formula  symmetry  case  measured  method  remark  maximum zone-center phonon frequency (no LO-TO splitting) [cm⁻¹]
TiSnS3Se  P3m1  biaxially strained by +2.4% in the (0001) plane  -  MACE-MPA-0+D3(BJ) (machine-learned potential)  without LO-TO splitting  339
Al4SbPAs2  Pm  -  -  r2SCAN  without LO-TO splitting  409
intermetallic CoSn2  I4/mcm  biaxially strained by +1.5% in the (001) plane  -  PBEsol  without LO-TO splitting  225
wurtzite CdSe  P6_3mc  -1% [0001] uniaxial strain  -  PBE  without LO-TO splitting  176
MgCdS2 (magnesium cadmium sulfide)  R3m  biaxially strained by +2% in the (0001) plane  -  r2SCAN  without LO-TO splitting  334
B2 PdAl  Pm-3m  biaxially strained by -1% in the (110) plane  -  MACE-MPA-0 (machine-learned potential)  without LO-TO splitting  233
intermetallic Nb3Mo  Fm-3m  -  -  r2SCAN  without LO-TO splitting  240
In2AsSb  P-4m2  1.5 GPa  -  PBE  without LO-TO splitting  196
Ba2LaCu2VO8  P4/mmm  -  -  MACE-MPA-0 (machine-learned potential)  without LO-TO splitting  592
intermetallic MgLu2Ta  Fm-3m  -  -  MACE-MPA-0 (machine-learned potential)  without LO-TO splitting  159
WS2  P63/mmc  +2% biaxial strain in the (0001) plane, other dimensions held  unstrained WS2 (P63/mmc): highest zone-centre phonon = 438.3 cm⁻¹ (powder, 300 K, infrared reflectance)  GFN1-xTB (tight binding)  without LO-TO splitting  437
intermetallic NiPt3Al6  P3m1  -  -  PET-OMat-S (machine-learned potential)  without LO-TO splitting  378
ZB InAs  -  -  highest zone-centre phonon = 217.3 cm⁻¹ (zinc blende, 300 K, Raman)  SevenNet-l3i5+D3(BJ) (machine-learned potential)  without LO-TO splitting  202
ZnHfO3 (zinc hafnium oxide)  R3c  -  -  SevenNet-0 (machine-learned potential)  without LO-TO splitting  729
Cu2TeSe  P3m1  -  -  MACE-MPA-0 (machine-learned potential)  without LO-TO splitting  214
HgZnSSe  Pmm2  -  -  r2SCAN  without LO-TO splitting  265
intermetallic Na2AgSn  P6_3/mmc  with the lattice vectors of Na2MgSn  -  PBE  without LO-TO splitting  161
rock-salt LiCl  Fm-3m  +2% biaxial strain in the (001) plane, other dimensions held  LiCl (Fm-3m): highest zone-centre phonon = 201 cm⁻¹ (film, far-infrared transmission)  r2SCAN  without LO-TO splitting  198
CuGaBTe4  I-4  -  -  PET-OMAD-S (machine-learned potential)  without LO-TO splitting  558
SnSiO4  F-43m  -  -  SevenNet-0+D3(BJ) (machine-learned potential)  without LO-TO splitting  1056
Al3Ta3N8 (aluminum tantalum nitride)  R-3m  -  -  PET-OMAD-S (machine-learned potential)  without LO-TO splitting  938
2H-CuInO2  P63/mmc  -1.6% biaxial strain in the (11-20) plane  unstrained CuInO2 (3-layer polytype, R-3m): highest zone-centre phonon = 678 cm⁻¹ (powder, Raman)  PET-MAD-S 1.6+D3(BJ) (machine-learned potential)  without LO-TO splitting  754
CdCoO2 (cadmium cobalt oxide)  P-4m2  -  -  PBEsol  not the ground state; without LO-TO splitting  451
Mg2SSe  P-4m2  (001) plane strained biaxially by +3.6%, remaining dimensions unchanged  -  PBE  without LO-TO splitting  291